DFT results

DFT-r2SCAN gives SnPbSi4CGe5 in R3 (+0.8% biaxial strain parallel to (0001)) a theoretical band gap of 0.0 eV.
DFT-PBEsol predicts that Hg3Cd5S7Se in P3m1 (lattice parameters set to Hg3Zn5S7Se values) has a theoretical band gap of 0.4 eV.
DFT-HSE06 predicts that TiAg in Pm-3m has a theoretical band gap of 0.0 eV.
In the lab, unstrained Sr2TiO4 (K2MgF4-type layered perovskite, I4/mmm) shows a band gap of 3.46 eV (powder, diffuse reflectance spectroscopy). SCAN predicts that Ruddlesden-Popper Sr2TiO4 in I4/mmm (applied [110]–[001] shear of +4.5%) has a theoretical band gap of 2.4 eV.
HSE12 predicts that Sn2HfSiO6 in R3 has a theoretical band gap of 3.0 eV.
mBEEF gives Ga2Al4N3As3 in Cm (-2% [010] uniaxial strain) a theoretical band gap of 0.0 eV.
M05 gives RaPbCl6 in R-3 (lattice parameters set to RaSnCl6 values) a theoretical band gap of 3.8 eV.
In experiments on CdP2 (P43212) at ambient pressure, the band gap is 2.06 eV (single crystal, 300 K). GLLB-SC predicts that CdP2 in Pna21 (at 4 GPa) has a theoretical band gap of 2.4 eV.